Computed values

We ran DFT-PBEsol on In3P2Sb (100) (I-4m2, no. 119) (8.6 Å film) and found that its calculated energy band gap is 0.7 eV. When InGa3N4 (indium gallium nitride) (P-43m, no. 215) is calculated with DFT-PBE, the calculated energy band gap is 0.9 eV. When In0.25Ga0.75N (alloy, wurtzite, P63mc) is measured, the band gap is 2.71 eV (film, spectroscopic ellipsometry). We ran PBE+D3(BJ) on SbNbTe4 (Pmn2_1, no. 31) and found that its calculated energy band gap is 0.0 eV. We ran DFT-PBEsol on a (001) slab of MgMnGe (magnesium manganese germanide) (P4/nmm, no. 129) (12.9 Å film) and found that its calculated energy band gap is 0.0 eV. When a film, in (111) orientation, of strontium fluoride (about 10 Å thick) is calculated with hybrid DFT (HSE06), the calculated energy band gap is 8.1 eV. When a sheet of In2SeS (R3m) (4 layers) is calculated with hybrid DFT (HSE06), the calculated energy band gap is 1.7 eV. We ran DFT (LDA) on TlSe-type thallium indium ditelluride (101) (10.7 Å film) and found that its calculated energy band gap is 0.4 eV. Experimentally, bulk TlInTe2 (I4/mcm) has a band gap of 0.86 eV (indirect). When the (0001) surface of ilmenite-type LiNbO3 (R-3) (14.2 Å film) is calculated with HSE06@PBE, the calculated energy band gap is 5.9 eV. Experimentally, bulk LiNbO3 (R3c) has a band gap of 4.0 eV (approximate value). We ran vdW-DF on the (11-20) surface of HfZr3N4 (P-6m2) (6.3 Å film) and found that its calculated energy band gap is 0.0 eV. We ran r²SCAN+rVV10 on hcp zirconium and found that its calculated energy band gap is 0.0 eV. In the lab, it shows a band gap of 0 eV (hexagonal, a metal, no gap). When intermetallic IrPt4 (001) (I4/m, no. 87) (5.9 Å film) is calculated with DFT-PBEsol, the calculated energy band gap is 0.0 eV. When SnGe (tin germanide) (Imm2, no. 44) is calculated with DFT (LDA), the calculated energy band gap is 0.0 eV. When Sn3Pt3PdTi4Si (R3m, no. 160) is calculated with PBE0, the calculated energy band gap is 1.8 eV. We ran DFT (LDA) on the (11-20) surface of HgZnSeTe (R3m) (4.2 Å film) and found that its calculated energy band gap is 1.7 eV. When the (001) surface of Fe2CoO3 (I4/mmm) (12.6 Å film) is calculated with DFT-PBEsol, the calculated energy band gap is 0.0 eV. When CsCNS (100) (Pnma, no. 62) (15.9 Å film) is calculated with HSE06@PBE, the calculated energy band gap is 5.2 eV.